Within GGA-PBE, trigonal MgCd$_{5}$S$_{3}$Se$_{3}$ [P3m1, no. 156] (under biaxial strain of -0.5% in the (0001) plane) is found to have a volume of 27.3 Å³ per atom.

Within GGA-PBEsol, monoclinic ordered Ga$_{0.25}$Al$_{0.75}$As [Cc, no. 9] is found to have a volume of 22.9 Å³ per atom.

Within DFT-LDA, trigonal In$_{2}$AlP$_{3}$ [P3m1, no. 156] is found to have a volume of 23.0 Å³ per atom.

Within GGA-PBEsol, cubic ordered Cd$_{0.25}$Zn$_{0.75}$Se [P$\bar{4}$3m, no. 215] (under biaxial strain of -0.8% in the (001) plane) is found to have a volume of 23.6 Å³ per atom.

R8 elemental silicon was studied in Tersoff (force field), where its volume equals 18.2 Å³ per atom. Experiment gives Si (Fd-3m) a volume of 20.02 Å³/atom (298 K, diffraction).

Within PET-OMat-S (machine-learned potential), monoclinic TaSbSe$_{5}$ [Pm, no. 6] (under 12 GPa) is found to have a volume of 22.3 Å³ per atom.

trigonal Mg$_{3}$S$_{2}$Se [P3m1, no. 156] was studied in GGA-PBE, where its volume equals 24.3 Å³ per atom.

rhombohedral BaZrS$_{2}$ [R$\bar{3}$m, no. 166] (uniaxial strain ε = +2.25% along [1$\bar{1}$00]) was studied in GGA-PBE, where its volume equals 23.7 Å³ per atom.

Within optB88-vdW, tetragonal Pb$_{2}$ZnF$_{6}$ [I4/mmm, no. 139] is found to have a volume of 14.2 Å³ per atom.

ZrPt2NiGe4 [Pm] (+2% uniaxial strain along [010]) was studied in GGA-PBEsol, where its volume equals 16.6 Å³ per atom.

orthorhombic Mg$_{2}$BiSb$_{3}$O$_{12}$ [Cmm2, no. 35] was studied in SCAN, where its volume equals 11.5 Å³ per atom.

Within GGA-PBE, rhombohedral vanadium(II) oxide [R$\bar{3}$m, no. 166] (uniaxial strain ε = +1% along [0001]) is found to have a volume of 9.7 Å³ per atom. Experiment gives unstrained VO (Fm-3m) a volume of 8.74 Å³/atom (diffraction).

Within PET-OMAD-S (machine-learned potential), monoclinic HfCSi$_{4}$N$_{8}$ [Pm, no. 6] is found to have a volume of 10.7 Å³ per atom.

Within PBE+D3(BJ), 1T'-molybdenum(IV) telluride (under biaxial strain of -1.6% in the (001) plane) is found to have a volume of 24.0 Å³ per atom. Experiment gives unstrained MoTe2 (P63/mmc) a volume of 24.96 Å³/atom (diffraction).

Within PET-MAD-S 1.6 (machine-learned potential), rhombohedral ordered Mg$_{0.5}$Zn$_{0.5}$Se [R3m, no. 160] (under biaxial strain of +0.75% in the (0001) plane) is found to have a volume of 24.7 Å³ per atom.

Within rev-vdW-DF2, monoclinic ordered GeS$_{0.25}$Se$_{0.75}$ [Pm, no. 6] (under biaxial strain of -0.5% in the (001) plane) is found to have a volume of 22.8 Å³ per atom.

Within GGA-PBE, HfTi3O8 [Cm] (at 5 GPa) is found to have a volume of 12.5 Å³ per atom.

tetragonal elemental sodium [I4/mmm, no. 139] was studied in r²SCAN, where its volume equals 37.7 Å³ per atom. Experimentally, Na (Im-3m) has a volume of 39.49 Å³/atom (293 K, diffraction).

trigonal W$_{2}$MoReS$_{8}$ [P3m1, no. 156] (under biaxial strain of -2.4% in the (0001) plane) was studied in PBE+D3(BJ), where its volume equals 16.6 Å³ per atom.

Within PET-OMat-S (machine-learned potential), FeCoPdNi [Pmmm] is found to have a volume of 12.3 Å³ per atom.

Within PET-MAD-S 1.6 (machine-learned potential), trigonal PbGe [P$\bar{3}$m1, no. 164] is found to have a volume of 29.0 Å³ per atom.

orthorhombic ZrVN$_{2}$ [Pmm2, no. 25] was studied in r²SCAN, where its volume equals 10.5 Å³ per atom.

Within PET-OMat-S+D3(BJ) (machine-learned potential), hexagonal chromium disilicide is found to have a volume of 11.5 Å³ per atom. Experiment gives it a volume of 12.02 Å³/atom (diffraction).

tetragonal Mo$_{6}$PtAl [P$\bar{4}$m2, no. 115] (uniaxial strain ε = +1.5% along [100]) was studied in EAM (force field), where its volume equals 16.3 Å³ per atom.

orthorhombic ordered Ge$_{0.8}$Si$_{0.2}$ [Imma, no. 74] (under biaxial strain of +3% in the (001) plane) was studied in PET-OMat-S (machine-learned potential), where its volume equals 23.9 Å³ per atom.

Au [Fm-3m] was studied in EAM (force field), where its volume equals 17.0 Å³ per atom. Experiment gives it a volume of 16.96 Å³/atom (diffraction).

NaCuAlS3 [Imm2] was studied in MACE-MPA-0 (machine-learned potential), where its volume equals 18.5 Å³ per atom.

Within WC, cubic ordered Rb$_{0.5}$K$_{0.5}$CaF$_{3}$ [Fm$\bar{3}$m, no. 225] (uniaxial strain ε = +1% along [001]) is found to have a volume of 17.2 Å³ per atom.

TaMnZn [Ama2] was studied in PET-OMat-S (machine-learned potential), where its volume equals 14.1 Å³ per atom.

Within MACE-MPA-0+D3(BJ) (machine-learned potential), cubic lithium tetrathioantimonate [P$\bar{4}$3m, no. 215] is found to have a volume of 26.9 Å³ per atom.

Within r²SCAN, NbMoN2 [P3m1] is found to have a volume of 10.4 Å³ per atom.

Within GFN1-xTB (tight binding), monoclinic ordered AlP$_{0.75}$As$_{0.25}$ [Cm, no. 8] is found to have a volume of 21.4 Å³ per atom.